Simulation summary

crystal & symmetry & case & observed & method & remark & result \\
\hline
VFePt3Ni3 & P-4m2 & - & - & RPBE & - & density of states within about 0.2 eV of the Fermi energy 0.826 states/eV per atom; spin polarisation near the Fermi level -9.39 %; maximum local spin moment 3.220 μ_B \\
In3GaAlAs5 & R3m & on the lattice of In3GaAlP5 & - & LDA & - & m$_{h}$* (harmonic average over directions) 0.108 m₀ \\
HfZrTiN3 & P3m1 & +1% biaxial strain in the (0001) plane, other dimensions held & - & vdW-DF-C09 & - & density of states within about 0.2 eV of the Fermi energy 0.341 states/eV per atom \\
NbVO$_{4}$ & I$\bar{4}$m2 & - & - & PBEsol & - & density of states within about 0.2 eV of the Fermi energy 0.567 states/eV per atom; spin polarisation near the Fermi level 89.86 %; maximum local spin moment 1.617 μ_B; total-energy difference E − E_Cm 18.65 meV per atom \\
Pb$_{2}$Rb$_{2}$H$_{5}$Br & P4/mmm & - & - & PBE & - & average volume per atom 24 Å³ per atom \\
AlGaP$_{2}$ & P3m1 & at 0.5 GPa & - & PW91 & - & average volume per atom 21 Å³ per atom \\
Ge₂SeSO₆ & Pm & - & - & PBEsol & doubtful & m$_{h}$* (harmonic average over directions) 1.715 m₀ \\
nickel monoselenide & P4$_{2}$/mmc & - & - & PBE & without LO-TO splitting & highest Γ-point phonon frequency 306 cm⁻¹ \\
InBNP & P3m1 & - & - & PBEsol & - & ΔE$_{f}$ -0.2 eV atom⁻¹ \\
MoWS$_{4}$ & P$\bar{6}$m2 & at 1.5 GPa & - & PBE+D3(BJ) & without LO-TO splitting & highest Γ-point phonon frequency 471 cm⁻¹ \\
titanium(II) oxide & P$\bar{6}$m2 & - & - & PBEsol & - & total-energy difference E − E_C2/m 31.29 meV per atom \\
caesium silver antimony bromide double perovskite & Fm$\bar{3}$m & - & - & PW91 & - & calculated direct band gap 1.895 eV \\
HgZn$_{2}$S$_{2}$Te & P3m1 & - & - & PET-OMAD-S (machine-learned potential) & - & stiffness matrix element C44 16.30 GPa; Voigt-Reuss-Hill Poisson ratio ν$_{VRH}$ 0.350; polycrystalline longitudinal elastic wave velocity v$_{l}$ 3.609 km s⁻¹; transverse acoustic velocity v$_{T}$ in polycrystalline form 1.732 km s⁻¹; Θ$_{D}$ (elastic) 202.1 K \\
GaB5N4P2 & Amm2 & - & - & GFN1-xTB (tight binding) & - & average volume per atom 12 Å³ per atom \\
NbTi$_{2}$N$_{3}$ & Pmmn & - & - & r2SCAN & - & calculated band gap E$_{g}$ 0.0 eV \\
red copper oxide & Pn$\bar{3}$m & +1.6% biaxial strain in the (001) plane & unstrained Cu2O (Pn-3m): band gap 2.2 eV (0 K) & RPBE & - & calculated band gap E$_{g}$ 0.3 eV \\
ZnMn & Pm$\bar{3}$m & - & Mn0.50Zn0.50 (alloy, β1, CsCl type, Pm-3m): ordered moment 3.4 μB (for Mn, canted, total Mn moment, neutron diffraction) & PBE & - & maximum local spin moment 2.946 μ_B \\
Al$_{5}$P$_{2}$As$_{3}$ & R3m & - & - & r²SCAN+D3(BJ) & - & m$_{h}$* (harmonic average over directions) 0.344 m₀ \\
Zn$_{2}$AgAuLi$_{2}$ & P$\bar{6}$m2 & - & - & SevenNet-l3i5 (machine-learned potential) & - & stiffness matrix element C44 5.24 GPa; Voigt-Reuss-Hill Poisson ratio ν$_{VRH}$ 0.413; polycrystalline longitudinal elastic wave velocity v$_{l}$ 3.240 km s⁻¹; transverse acoustic velocity v$_{T}$ in polycrystalline form 1.246 km s⁻¹; Θ$_{D}$ (elastic) 166.4 K \\
double perovskite barium magnesium tungstate & Fm$\bar{3}$m & -3% uniaxial strain along [001] & unstrained Ba2MgWO6 (Fm-3m): volume 13.32 Å³/atom (diffraction) & MACE-MPA-0 (machine-learned potential) & - & average volume per atom 14 Å³ per atom \\
manganese(IV) oxide & Fd$\bar{3}$m & - & MnO2 (P42/mnm): volume 9.21 Å³/atom (diffraction) & r2SCAN & not the ground state & average volume per atom 11 Å³ per atom \\
Ga2SeTe2 & - & sheet & - & PBE & - & E$_{vac}$ − E$_{F}$ 5.1 eV \\
MnAg$_{3}$O$_{3}$ & P4$_{2}$/mnm & - & - & PBE+U & - & a-axis lattice constant 9.680 Å; cell parameter along the c axis 4.331 Å \\
Pb$_{2}$ScSbO$_{6}$ & P4/mmm & P4/mmm order with 33% unlike pairs & - & PBE & - & average volume per atom 14 Å³ per atom \\
purple plague (gold dialuminide) & - & - & - & CHGNet 0.3.0 (machine-learned potential) & - & arithmetic mean of the Voigt and Reuss shear moduli 4.81 GPa; Young's modulus E in the Hill approximation 14.23 GPa; stiffness matrix element C11 113.2 GPa; stiffness matrix element C12 101.8 GPa; stiffness matrix element C44 4.30 GPa; Voigt-Reuss-Hill Poisson ratio ν$_{VRH}$ 0.477 \\
CSi$_{3}$ & P3m1 & - & - & rSCAN & - & density of states within about 0.2 eV of the Fermi energy 0.177 states/eV per atom; average band velocity magnitude at E$_{F}$ 4.788 10⁵ m/s \\
TiSiC2 & P63mc & - & - & PBE & - & calculated band gap E$_{g}$ 1.0 eV \\
BiAsSb$_{6}$Se$_{12}$ & Pm & +1% biaxial strain in the (001) plane & - & PBE+D3(BJ) & - & a-axis lattice constant 7.030 Å; lattice constant b 4.045 Å; cell parameter along the c axis 18.62 Å; crystallographic density D$_{x}$ 6.202 g/cm^3; average nearest-neighbour interatomic distance 2.797 Å; smallest first-neighbour distance of bismuth 2.903 Å \\
potassium metaniobate & Amm2 & +4.5% shear strain between [001] and [010] & unstrained KNbO3 (Amm2): electronic permittivity 4.69 & PBE+D2 & - & mean clamped-ion dielectric constant 5.185 \\
VFeSr$_{2}$O$_{6}$ & P4/mmm & on the lattice of Ca2FeVO6 & - & PBE & - & net magnetization 0.2 Bohr magnetons per atom \\
MoSnS$_{2}$Se$_{2}$ & R3m & - & - & r²SCAN+rVV10 & doubtful: it includes the strain energy of another functional's geometry & ΔE$_{f}$ -0.4 eV atom⁻¹ \\
Sc4C3 & R-3m & - & - & PET-MAD-S 1.6 (machine-learned potential) & without LO-TO splitting & highest Γ-point phonon frequency 613 cm⁻¹ \\